Compound, Space group, Case, Method, Remark, Result, lab value
Ga4SbAs3, P-43m, -, SOGGA, doubtful: the gap is so narrow that the bands may be crossed or inverted, calculated band gap 0.06 eV, "GaAs0.75Sb0.25 (alloy, F-43m): band gap 1.08 eV (film, 300 K, photoemission)"
cubic MnSnF6, Fm-3m, -, MGGAC, not the ground state, largest spin moment on one atom 4.667 μB, -
VCo3Al2, P4/mmm, -1.2% uniaxial strain along [001], DFT (PBEsol), -, "density of states within about 0.2 eV of the Fermi level 0.758 states/eV per atom; spin polarisation near the Fermi level 68.19 %; largest spin moment on one atom 0.691 μB; energy relative to the unstrained cell 0.936 meV/atom; uniaxial stress, positive in tension -1.905 GPa", -
hexagonal ScPdSi, P63/mmc, -, DFT-LDA, doubtful, density of states within about 0.2 eV of the Fermi level 0.581 states/eV per atom, -
Ba2AgAuSb2, Pc, -0.5% uniaxial strain along [100], DFT (PBEsol), -, volume 30.3 Å³ per atom, -
tetragonal Sc3IrRuTl, I4/mmm, -, DFT (PBEsol), -, energy of formation -0.69 eV per atom, -
BaPb2S3, P-3m1, -, DFT (PBEsol), -, elastic constant C33 80.01 GPa; elastic constant C44 44.22 GPa; Poisson's ratio (Hill average) 0.277; longitudinal speed of sound in a polycrystal 3.806 km/s; transverse speed of sound in a polycrystal 2.113 km/s; elastic Debye temperature 231.4 K, -
orthorhombic PbHg4S5, Imm2, -, HSE06 hybrid DFT, -, calculated band gap 1.37 eV, -
Ga4AlN5, Imm2, -, r2SCAN meta-GGA, -, lowest optical phonon at the zone centre (negative if imaginary) 128.5 cm⁻¹; mean lattice thermal conductivity at 300 K 105.5 W/(m K); mean lattice thermal conductivity at 300 K with a single isotope of each element 114.7 W/(m K), -
monoclinic PbSnSSe, P2/m, -1.5% uniaxial strain along [100], GAM, -, "energy relative to the unstrained cell 1.271 meV/atom; uniaxial stress, positive in tension -0.876 GPa", -
L12 MnNi3, Pm-3m, "+1.6% biaxial strain in the (001) plane, other dimensions held", MEAM (force field), -, "energy relative to the unstrained cell 6.557 meV/atom; mean in-plane stress, positive in tension 5.591 GPa", -
orthorhombic CoB (cobalt monoboride), Pnma, -, HISS, without LO-TO splitting, top optical phonon 743 cm⁻¹, -
tetragonal La4Fe2Zn2BC, I4/mmm, -, PBEsol+SOC, -, net moment 0.06 μB per atom, -
rhombohedral MgTi2C, R3m, -, DFT (PBEsol), -, bulk modulus 101 GPa, -
In3PAs2, P3m1, -, rev-vdW-DF2, -, calculated band gap 0.00 eV, "In3PAs2 (alloy, F-43m): band gap 0.7 eV (0 K, transmission edge and photoluminescence)"
tetragonal Ti4TaCo3, P4/mmm, -, DFT (PBEsol), -, elastic constant C33 231.1 GPa; elastic constant C44 68.04 GPa; Poisson's ratio (Hill average) 0.360; longitudinal speed of sound in a polycrystal 5.598 km/s; transverse speed of sound in a polycrystal 2.615 km/s; elastic Debye temperature 366.2 K, -
NaLuO2, P63/mmc, -, N12, -, lowest optical phonon at the zone centre (negative if imaginary) 32.44 cm⁻¹; mean electronic relative permittivity 3.449; long-wavelength refractive index (mean over directions) 1.857; birefringence (extraordinary less ordinary index) -0.225, -
MgRuGe2O6, C2/m, on the lattice of MgRuPb2O6, PBEsol+DMFT, -, calculated band gap 0.00 eV, -
tetragonal BeLiVO4, I-4, +2.25% biaxial strain in the (100) plane, optB88-vdW, -, "energy relative to the unstrained cell 3.465 meV/atom; mean in-plane stress, positive in tension 2.639 GPa", -
monoclinic Nb5Ti, C2/m, -, r2SCAN meta-GGA, -, mean distance from the Ti site to its 8 nearest neighbours 2.873 Å, -
hexagonal Ti3Pb, P63/mmc, -, DFT (PBEsol), -, lowest optical phonon at the zone centre (negative if imaginary) 64.83 cm⁻¹, -
tetragonal Mg2BC2, I4/mmm, -, HSE06 hybrid DFT, -, energy of formation 0.20 eV per atom, -
tetragonal BaAuIn3, I4mm, "+2% biaxial strain in the (110) plane, other dimensions held", HSE06 hybrid DFT, -, lowest optical phonon at the zone centre (negative if imaginary) 45.40 cm⁻¹, -
L12 Fe3Pt, -, -1.2% biaxial strain in the (110) plane, TM, -, volume 12.6 Å³ per atom, unstrained Fe3Pt (Pm-3m): volume 12.97 Å³/atom (diffraction)
tetragonal Pd2AuIn, P4/mmm, -, HSE06 hybrid DFT, -, calculated band gap 0.00 eV, -
monoclinic CaZn2PBr3, Pm, -, DFT (PBEsol), -, lowest optical phonon at the zone centre (negative if imaginary) 39.74 cm⁻¹, -
tetragonal InAl2P2Sb, I-4m2, -, PET-OMat-S (machine-learned potential), doubtful, mean lattice thermal conductivity at 300 K 23.16 W/(m K); lattice thermal conductivity across the c axis at 300 K 26.84 W/(m K); mean lattice thermal conductivity at 300 K with a single isotope of each element 23.42 W/(m K), -
Cs2SrF4, I4/mmm, -0.5% biaxial strain in the (001) plane, HISS+SOC, -, volume 23.9 Å³ per atom, -
γ-H4NBr, -, -0.75% uniaxial strain along [100], PET-OMAD-S+D3(BJ) (machine-learned potential), without LO-TO splitting, top optical phonon 3109 cm⁻¹, "unstrained H4NBr (phase II, disordered cubic (CsCl type), P-43m): highest zone-centre phonon 3135 cm⁻¹ (single crystal, 300 K, F2 N-H stretch (nu3), highest Raman-active fundamental, Raman scattering)"
tetragonal Y3Sc2Ga2N7, I4/mmm, on the lattice of Y3Sc2In2N7, HSE12s, -, calculated smallest direct gap 1.358 eV, -
cubic La3AlO, Pm-3m, +1.12% shear strain between [110] and [001], r2SCAN meta-GGA, -, density of states within about 0.2 eV of the Fermi level 0.594 states/eV per atom; energy relative to the unstrained cell 0.326 meV/atom; shear stress 0.386 GPa, -
triclinic CuGeF6, P-1, -1% biaxial strain in the (001) plane, DFT (PBEsol), -, lowest optical phonon at the zone centre (negative if imaginary) 107.0 cm⁻¹, -